Computed values

| Compound | Symmetry | Functional | Result | experiment |
|---|---|---|---|---|
| HgPdP2O7 | C2/c | DFT-r2SCAN | average vibrational frequency of the mercury atoms 87 1/cm; average vibrational frequency of the palladium atoms 188 1/cm; average vibrational frequency of the phosphorus atoms 627 1/cm; average vibrational frequency of the oxygen atoms 519 1/cm | - |
| PdBi | P63/mmc, no. 194 | DFT-r2SCAN | average vibrational frequency of the palladium atoms 107 1/cm; average vibrational frequency of the bismuth atoms 80 1/cm | - |
| K2ReH9 | P-62m | DFT-r2SCAN | average vibrational frequency of the potassium atoms 107 1/cm; average vibrational frequency of the rhenium atoms 118 1/cm; average vibrational frequency of the hydrogen atoms 1158 1/cm | - |
| TmWO4Cl | P-1, no. 2 | DFT-r2SCAN | average vibrational frequency of the thulium atoms 129 1/cm; average vibrational frequency of the tungsten atoms 207 1/cm; average vibrational frequency of the oxygen atoms 459 1/cm; average vibrational frequency of the chlorine atoms 170 1/cm | - |
| MgGeF4 | C2 | r2SCAN+rVV10 | average vibrational frequency of the magnesium atoms 344 1/cm; average vibrational frequency of the germanium atoms 172 1/cm; average vibrational frequency of the fluorine atoms 291 1/cm | - |
| HgCdTe2 | R3m | r2SCAN+rVV10 | average vibrational frequency of the mercury atoms 58 1/cm; average vibrational frequency of the cadmium atoms 94 1/cm; average vibrational frequency of the tellurium atoms 108 1/cm | - |
| Ba2ScAlS5 | Cmc21, no. 36 | r2SCAN+rVV10 | average vibrational frequency of the barium atoms 93 1/cm; average vibrational frequency of the scandium atoms 209 1/cm; average vibrational frequency of the aluminum atoms 317 1/cm; average vibrational frequency of the sulfur atoms 227 1/cm | - |
| Ca4BiAsO | I4mm, no. 107 | DFT-r2SCAN | average vibrational frequency of the calcium atoms 175 1/cm; average vibrational frequency of the bismuth atoms 75 1/cm; average vibrational frequency of the arsenic atoms 124 1/cm; average vibrational frequency of the oxygen atoms 346 1/cm | - |
| Ca2NBr | R-3m, no. 166 | DFT-r2SCAN | average vibrational frequency of the calcium atoms 205 1/cm; average vibrational frequency of the nitrogen atoms 359 1/cm; average vibrational frequency of the bromine atoms 108 1/cm | - |
| SrNb2O6 | P21/c, no. 14 | DFT-r2SCAN | average vibrational frequency of the strontium atoms 136 1/cm; average vibrational frequency of the niobium atoms 253 1/cm; average vibrational frequency of the oxygen atoms 431 1/cm | - |
| WTe2 | R3m, no. 160 | r2SCAN+rVV10 | average vibrational frequency of the tungsten atoms 147 1/cm; average vibrational frequency of the tellurium atoms 144 1/cm | - |
| YAuGe | P63mc, no. 186 | DFT-r2SCAN | centroid of the phonon DOS 125 1/cm; Debye temp. (from avg. phonon frequency) 239 K; largest phonon band gap 0 1/cm; zero-point energy correction 23.2 meV/atom; isochoric specific heat capacity (298 K) 0.201 J/g·K | Debye temperature = 289 K (calorimetric, T^3 term of the low-temperature specific heat) |